Computed values

LDA run on PtCuSb2 in P-3m1 finished: volume = 19.4 Å³/atom
r2SCAN run on Na3HF2 in P-3m1 finished: volume = 12.6 Å³/atom
r²SCAN+D3(BJ) run on AuSeCl in P-1, lattice parameters set to AuSCl values finished: mean distance to the nearest neighbour = 2.341 Å, mean distance from the Se site to its 3 nearest neighbours = 2.397 Å
PBEsol run on Cs2HgPo2 in C2/m (remark: doubtful) finished: mean electronic relative permittivity = 5.986, long-wavelength refractive index (mean over directions) = 2.447
SCAN run on KAgO2 in C2/m finished: hole mass (harmonic mean over directions) = 1.748 m_e
HSE06 run on ZrY2C3 in I4/mmm finished: formation energy = -0.24 eV/atom
N12 run on AlB2-type VB2 in P6/mmm, ε_[0001] = -1.5%, uniaxial (remark: without LO-TO splitting) finished: highest zone-center phonon frequency = 910 cm-1
LDA run on Ti2Ge in Fmmm finished: density of states within about 0.4 eV of the Fermi level = 0.902 states/eV per atom
optB86b-vdW run on Fe2Sr2OS2Cl2 in I4/mmm, ε_[001] = -2%, uniaxial finished: net magnetic moment = 0.89 μB/atom
r²SCAN0 run on NdCsSe2 in R-3m finished: net magnetic moment = 0.75 μB/atom
PBEsol+DMFT run on ZnPtTi4 in Cmmm, lattice parameters set to Hf4PtZn values finished: largest lasting moment of a d shell in the paramagnet = 0.206 μB, largest instantaneous moment of a d shell = 1.694 μB, mass enhancement of the quasiparticles = 1.217
r2SCAN run on Ag2LaSrSi2 in P-3m1 finished: volume = 24.4 Å³/atom
PBEsol+DMFT run on GaRh2Hf in I4/mmm finished: largest lasting moment of a d shell in the paramagnet = 0.000 μB, largest instantaneous moment of a d shell = 1.204 μB, mass enhancement of the quasiparticles = 1.055
BEEF-vdW run on ZrWSn2Se4S4 in P-1 (remark: doubtful: the cell and its end members may not have kept one structure) finished: energy of mixing from ZrWSn2S8 and ZrWSn2Se8 in the C2/m structure = -0.068 meV/atom
PBEsol run on Al6Cu2Pt3Ru in I4mm finished: density of states within about 0.4 eV of the Fermi level = 0.332 states/eV per atom, highest zone-centre vibration of the computed cell = 360.0 cm⁻¹
LDA run on NiCaC2 in Amm2 finished: density of states within about 0.2 eV of the Fermi level = 0.181 states/eV per atom, mean Fermi velocity = 2.150 10⁵ m/s, shear modulus (Hill average) = 85.35 GPa, Young's modulus (Hill average) = 211.2 GPa, Poisson's ratio (Hill average) = 0.237, longitudinal speed of sound in a polycrystal = 7.577 km/s
PBEsol run on TaNiCuZn in F-43m finished: formation energy = -0.13 eV/atom
TASK run on CdZnSi2As4 in I-4 (remark: doubtful) finished: mean electron effective mass = 0.13 m_e
PBEsol run on Ba2FeTaO6 in Fm-3m (remark: not the ground state) finished: formation energy = -2.66 eV/atom
PBEsol run on Bi6Y3LuLa2 in C2/m finished: density of states within about 0.4 eV of the Fermi level = 0.185 states/eV per atom, shear modulus (Hill average) = 30.73 GPa, Young's modulus (Hill average) = 78.11 GPa, highest zone-centre vibration of the computed cell = 159.1 cm⁻¹, energy of mixing from LaYBi2 and LuYBi2 in the R-3m structure = 9.495 meV/atom, Poisson's ratio (Hill average) = 0.271
PBEsol run on TaSi in Cmcm finished: formation energy = -0.48 eV/atom
HSE06 run on H4SnNCl3 in R3 finished: computed band gap = 3.53 eV
HISS run on Ti5W4 in P-3m1, on the lattice of V5W4 finished: computed band gap = 0.00 eV
MACE-MPA-0 (machine-learned potential) run on ordered LiIn0.5Ga0.5Te2 in I-4 finished: lowest optical phonon at the zone centre (negative if imaginary) = 45.51 cm⁻¹
optB86b-vdW run on CdHg3O4 in Pm, +2% biaxial strain in the (010) plane finished: energy relative to the unstrained cell = 4.366 meV/atom, mean in-plane stress, positive in tension = 2.213 GPa
HISS run on CoIrSc2 in Fm-3m finished: computed band gap = 0.00 eV
r2SCAN run on Li2H6PtO6 in P-3 (remark: doubtful: it includes the strain energy of another functional's geometry) finished: formation energy = -1.25 eV/atom
PBEsol+D3 run on NaSrAs in F-43m finished: volume = 29.9 Å³/atom; vs observed: NaSrAs (P-62m): volume 27.04 Å³/atom (diffraction)
AFQMC run on AsSeCl in P2_1/m finished: cohesive energy = 2.712 eV/atom
WC run on W4TaN5 in Amm2 finished: density of states within about 0.2 eV of the Fermi level = 0.444 states/eV per atom
WC run on TiSiO4 in P2/c (remark: doubtful: it includes the strain energy of another functional's geometry) finished: formation energy = -2.93 eV/atom
PET-OMat-S (machine-learned potential) run on ordered Mg0.25Zn0.75SiAs2 in P1 finished: formation energy = -0.21 eV/atom